Computed values

NiPdSi2 (space group Pmn21), (100) face, t_film = 5.1 Å; PBE; WF 4.50 eV
rock salt NTi (space group Fm-3m), (001) face, t_film = 18.9 Å; LDA; WF 3.30 eV; vs measured: NTi (Fm-3m): work function = 4.7 eV
MoN, film, in (11-20) orientation,, thickness ≈ 7 Å; r²SCAN; WF 4.36 eV
GeSiZr2 (space group P21/m), (010) face, t_film = 5.8 Å; PBE; WF 3.73 eV
Ti2CrN3 (space group Immm), (010) surface, 8.3 Å film; r²SCAN; WF 3.17 eV
PdSi2Ti (space group Pmn21), (100) face, t_film = 7.8 Å; vdW-DF; WF 4.44 eV
Bi2GaIn (space group P-4m2), (001) face, t_film = 9.5 Å; PBEsol (remark: doubtful: the k-mesh, or the interpolation on it, may be too coarse); WF 4.22 eV
NiRu3 (space group Cmc21), (110) face, t_film = 13.5 Å; r²SCAN; WF 4.76 eV
AgCuAl2 (space group Cm), (010) surface, 8.9 Å film; PBE+D3(BJ); WF 4.35 eV
Co3Cu2Ni (space group C2/m), (100) face, t_film = 8.3 Å; PBEsol; WF 5.09 eV
B2CoFe2Ni (space group Fmm2), (110) face, t_film = 7.0 Å; LDA; WF 4.97 eV
MoW (space group Cmmm), (010) face, t_film = 6.7 Å; PBE; WF 4.71 eV
HfSi2Ta (space group R-3m), (11-20) face, t_film = 7.3 Å; PBE; WF 4.44 eV
AlZr (space group P-6m2), (11-20) face, t_film = 9.2 Å; optB86b-vdW; WF 3.30 eV
CoNiSi4 (space group I41/amd), (110) face, t_film = 5.7 Å; r²SCAN; WF 4.99 eV
Nb, film, in (110) orientation,, ~9 Å thick, outermost Nb replaced by Ag; PBE; WF 4.17 eV
Hf2N3Ti (space group C2/m), (100) face, t_film = 13.2 Å; vdW-DF-cx; WF 2.40 eV
InLiO (space group P4/mmm), (110) face, t_film = 10.4 Å; r²SCAN+rVV10; WF 3.86 eV
Al3Hf2 (space group Fdd2), (100) face, t_film = 4.7 Å; r²SCAN; WF 4.41 eV
IrMoO5 (space group Amm2), (010) face, t_film = 3.9 Å; revPBE; WF 5.50 eV
graphite (C) (space group P63/mmc), sheet, 3 layers; LDA (remark: doubtful); WF 4.54 eV; vs measured: C (graphene, P63/mmc): work function = 4.34 eV (monolayer, film)
Au2Mn (space group I4/mmm), (110) face, t_film = 11.8 Å; PBE; WF 4.55 eV
Co2NiSi6 (space group I4/mmm), (100) surface, 5.6 Å film; LDA; WF 4.95 eV
PtNiSi2 (space group Pmn21), (100) surface, 10.5 Å film; PBEsol; WF 4.95 eV